[LDA] Ca2MnI6 (R-3) (remark: doubtful: it includes the strain energy of another functional's geometry): formation energy = -1.5 eV per atom
[GAM] LaZrNi4Ga2 (P-6m2) (remark: doubtful: it includes the strain energy of another functional's geometry): formation energy = -0.4 eV per atom
[BEEF-vdW] ordered Ta1.5Nb0.5NiSi2 (Cm): formation energy = -0.7 eV per atom
[vdW-DF-cx] ordered Hf0.5Ti0.5O2 (I41md): formation energy = -3.5 eV per atom [experimental value: HfTiO4 (orthorhombic alpha-PbO2 type, disordered, Pbcn): formation enthalpy = -2034 kJ/mol (powder, 298 K, oxide-melt solution calorimetry with tabulated oxide enthalpies)]
[PBEsol+D3(BJ)] Cs2NaLaBr4Cl2 (I4/mmm): formation energy = -2.3 eV per atom
[PBEsol] TiMo (Pmmn): formation energy = -0.1 eV per atom
[SevenNet-0 (machine-learned potential)] AgZn2GaO4 (I-42m): formation energy = -1.3 eV per atom
[PBEsol] Y4In2O9 (Cm): formation energy = -2.9 eV per atom
[PBEsol] ordered Hf0.5Ti0.5GeSe4 (I-4): formation energy = -0.6 eV per atom
[SevenNet-0 (machine-learned potential)] Ti3MoZn2 (Cmmm): formation energy = -0.3 eV per atom
[r2SCAN+D3(BJ)] BaMg2PtAu (I4mm): formation energy = -0.7 eV per atom
[r2SCAN] NiPt (P2/m): formation energy = -0.1 eV per atom [experimental value: NiPt (P4/mmm): formation enthalpy = -19 kJ/mol (298 K, calorimetry)]
[r2SCAN] NiAu4Sn10 (R-3m): formation energy = 0.0 eV per atom
[HSE06+D3(BJ)] PdZrMoSe6 (Cm), two-dimensional crystal, 1 layer (remark: doubtful: it includes the strain energy of another functional's geometry): formation energy = -0.6 eV per atom
[PET-OMat-S (machine-learned potential)] RbK2I3 (Immm): formation energy = -1.6 eV per atom
[PBEsol] BaMgBiF (P4/nmm): formation energy = -1.9 eV per atom
[SevenNet-l3i5 (machine-learned potential)] FeIr2Ni (I-4m2): formation energy = 0.0 eV per atom
[LDA] K4Ba4Hg4BiSb3 (P-43m) (remark: doubtful: it includes the strain energy of another functional's geometry): formation energy = -0.7 eV per atom
[MS2] ordered Ba0.5Sr0.5BiCuS3 (Amm2) (remark: doubtful: it includes the strain energy of another functional's geometry): formation energy = -1.0 eV per atom
[PBEsol] YRhPdIn (F-43m): formation energy = -0.7 eV per atom
[MACE-MPA-0 (machine-learned potential)] CaNiAsN (P4/nmm): formation energy = -0.7 eV per atom
[HSE06] SnGeSi5C (I-4): formation energy = 0.1 eV per atom
[rVV10] HfSeHBr (R3m), two-dimensional crystal, 1 layer: formation energy = -1.1 eV per atom
[r2SCAN] InSn2 (I4/mmm): formation energy = 0.2 eV per atom